Al<sub>3</sub>Ga<sub>2</sub>Y<sub>2</sub>As<sub>7</sub> (R3m) by r2SCAN => volume 25.6 Å³ per atom
chalcopyrite MgSiP2 (I-42d), -1% uniaxial strain along [110] by r2SCAN => volume 20.8 Å³ per atom [expt.: unstrained MgSiP2 (I-42d): volume = 20.65 Å³/atom (diffraction)]
Ga<sub>2</sub>AlInP<sub>4</sub> (Amm2) by r2SCAN => volume 21.6 Å³ per atom
Al<sub>4</sub>CuIr (I422) by r2SCAN => volume 15.0 Å³ per atom
Sc<sub>4</sub>SiSe<sub>3</sub> (I4/mmm), uniaxial strain ∥ [100]: +2% by PET-OMAD-S (machine-learned potential) => volume 20.0 Å³ per atom
Cd2MgSe2Te (Immm) by PBEsol => volume 23.3 Å³ per atom
CdTe by PBEsol => volume 34.2 Å³ per atom [expt.: volume = 34.01 Å³/atom (diffraction)]
VCu<sub>3</sub>S<sub>3</sub>Te (R3m) by PET-OMAD-S (machine-learned potential) => volume 20.0 Å³ per atom